Simulation summary

- (001)-oriented Ti2Sn surface (#62), slab thickness = 12.8 Å: PET-OMat-S (machine-learned potential) surface formation energy 1.7 J/m²
- Ga2SeS (#160): r²SCAN+D3(BJ) a-axis lattice constant 3.667 angstrom, unit-cell parameter c 23.64 angstrom, density 4.533 g cm⁻³, average nearest-neighbor distance 2.392 angstrom, mean layer spacing 7.878 angstrom
- Ti4GaC2 (Cmcm), neutral Ga vacancy, 42-atom cell: r²SCAN+SOC density of states within about 0.4 eV of the Fermi energy 0.549 states/eV per atom
- K2CdSnS4 (I-42m): vdW-DF-cx mh* (harmonic average over directions) 1.155 mₑ
- Pb3SnS4 (#12): DFT-HSE06 theoretical smallest valence-to-conduction band gap at the same k-point 0.545 eV
- NbRu2Ni (#123): v2-sregTM density of states within about 0.4 eV of the Fermi energy 0.815 states/eV per atom
- (100)-oriented Y2RhNiAl surface (#44), slab thickness = 8.2 Å: DFT-r2SCAN work function φ 3.5 eV
- (010)-oriented ZnInNO surface (#26), slab thickness = 11.6 Å: TM theoretical smallest valence-to-conduction band gap at the same k-point 0.404 eV
- CdZn3S2Se2 (R3m), neutral Cd vacancy, 32-atom cell: vdW-DF-C09 (remark: doubtful: the moment doesn't fit the electron count, so bands are partly filled on this k-mesh) net magnetic moment of the simulation cell (spin only) 0.851 μ_B, largest single-site spin moment (m_max) 0.159 μ_B
- Ir3Co4Ag (#10), manganese-for-cobalt substitution (Mn(Co)) (site 1 of 3), on 1 of 16 sublattice sites: DFT-r2SCAN density of states within about 0.4 eV of the Fermi energy 0.869 states/eV per atom, spin polarization near EF -51.65 %, net magnetic moment of the simulation cell (spin only) 40.65 μ_B, largest single-site spin moment (m_max) 3.908 μ_B
- Nb12BiSb3 (Fm-3): MS2 (remark: doubtful: it includes the strain energy of another functional's geometry) ΔE_mix vs. Pm-3n Nb3Bi and Pm-3n Nb3Sb 0.482 meV/atom
- Mn3Co2 (C2/m): SCAN+rVV10 density of states within about 0.2 eV of the Fermi energy 1.327 states/eV per atom
- Ba2AuCuAs2 (#187): PET-MAD-S 1.6 (machine-learned potential) compression modulus 54 GPa
- TaNbN2 (#150), neutral nitrogen vacancy (V(N)) (next to 3 Nb and 2 Ta), 36-atom supercell, referenced to the pure elements: DFT-r2SCAN formation energy 3.6 eV
- Sc10Sn3Sb3 (#189), neutral antimony vacancy (V(Sb)), 32-atom supercell, referenced to the pure elements: DFT-r2SCAN formation energy 4.2 eV
- SrSn2 (#164), lead-for-tin substitution (Pb(Sn)), on 1 of 18 sublattice sites: r²SCAN+rVV10 substitutional energy 0.2 eV
- (10-10)-oriented Mo2CoNi2Si4 surface (#164), slab thickness = 6.5 Å: DFT-PBEsol theoretical band gap Eg 0.0 eV
- Mg2LaAs2 (#164): DFT-r2SCAN a-axis lattice constant 4.374 angstrom, unit-cell parameter c 7.277 angstrom
- Heusler MnFe2Si, magnesium-for-silicon substitution (Mg(Si)), on 1 of 8 sublattice sites: DFT-PBEsol density of states within about 0.4 eV of the Fermi energy 0.795 states/eV per atom, spin polarization near EF 80.96 %, net magnetic moment of the simulation cell (spin only) 22 μ_B, largest single-site spin moment (m_max) 2.454 μ_B
- (010)-oriented Sr4Ca3Zn2 surface (#12), slab thickness = 8.5 Å: DFT-PBEsol surface formation energy 0.5 J/m²
- (010)-oriented AgGaSTe surface (#9), slab thickness = 4.2 Å: DFT (LDA) theoretical smallest valence-to-conduction band gap at the same k-point 2.042 eV
- Y7TaIr6Au2 (#107), near configuration: SevenNet-l3i5 (machine-learned potential) pair association energy (negative favors association) -0.338 eV
- (100)-oriented SrRh2Zn2 surface (#139), slab thickness = 4.3 Å: DFT-PBEsol density of states within about 0.2 eV of the Fermi energy 0.652 states/eV per atom
- Ca3Cu2Mn2Sb4 (#164), neutral antimony vacancy (V(Sb)) (3-fold site), 33-atom supercell, referenced to the pure elements: DFT-PBEsol formation energy 3.6 eV
- LuTeH (P-6m2), (11-20) surface, 5.8 Å film: HISS (remark: doubtful: it includes the strain energy of another functional's geometry) surface formation energy 0.9 J/m²
- ZrTiSe3Te (#156), neutral tellurium antisite on the titanium site (Te(Ti)), 54-atom supercell, referenced to the pure elements: vdW-DF2 (remark: doubtful: it includes the strain energy of another functional's geometry) formation energy 4.3 eV
- HoAu2 (#139): HISS theoretical band gap Eg 0.0 eV
- (11-20)-oriented Li2Ba2PSb surface (#187), slab thickness = 4.7 Å: SCAN+rVV10 ionization energy 2.8 eV
- Nb2Pt2S7Br (#8), near configuration: MS-PBEl (remark: doubtful: it includes the strain energy of another functional's geometry) pair association energy (negative favors association) 1.284 eV
- LiFeW2O8 (#15): r²SCAN+rVV10 (remark: not the ground state) largest single-site spin moment (m_max) 4.032 μ_B [experiment: ordered moment 4.2 μB (for Fe, give or take 0.1, the amplitude of a nearly circular cycloid, at 5 K, by neutron diffraction, on a powder)]
- (010)-oriented NaC surface (#71), slab thickness = 8.1 Å: HLE17 theoretical band gap Eg 4.2 eV
- (100)-oriented MoAs2 surface (#36), slab thickness = 9.7 Å: DFT-r2SCAN work function φ 4.2 eV